ordered In₀.₂₅Ga₀.₂₅Al₀.₅N (space group P3m1), +1% (0001) biaxial strain by PBE -> calculated electronic band gap 1.23 eV
SnPbGe₂ (space group Pmn2₁), -3% (001) biaxial strain by PBEsol -> calculated electronic band gap 0.00 eV
ordered Ge₁.₅Si₁.₅N₄ (space group P31c) by r²SCAN -> calculated electronic band gap 4.12 eV
WVS₂Te₂ (space group P3m1), with the lattice vectors of WMoS₂Te₂ by HSE06 -> calculated electronic band gap 0.00 eV
Ga₂AlP₃ (space group I-4m2) by PBEsol -> calculated electronic band gap 1.52 eV
P-copper tungsten sulfide by PBE+D3(BJ) -> calculated electronic band gap 1.24 eV [expt.: Cu2WS4 (I-42m): optical gap = 2.1 eV (roughly, at an unstated temperature, by diffuse reflectance, on a powder)]
akimotoite (magnesium metasilicate) (space group R-3) by GW (G0W0@PBE) -> calculated electronic band gap 9.15 eV [expt.: MgSiO3 (enstatite, Pbca): band gap = 8.8 eV (300 K, normal-incidence specular reflectance)]
siderite (FeCO3) (space group R-3c), no spin by HSE03 -> calculated electronic band gap 3.22 eV
Na4AsBr (space group I4/mmm) by HSE03 (remark: doubtful: the step to a band edge, which was taken from another method's bands, may not hold here) -> calculated electronic band gap 0.00 eV
GeSnS4 (space group I-4) by PBE0@PBE -> calculated electronic band gap 3.77 eV
LuTaO₄ (lutetium tantalate) (space group P2₁) by LDA -> calculated electronic band gap 3.21 eV
PtNi₃Ti₂Si₂ (space group Pm), ε_[001] = -1.2%, uniaxial by rSCAN -> calculated electronic band gap 0.00 eV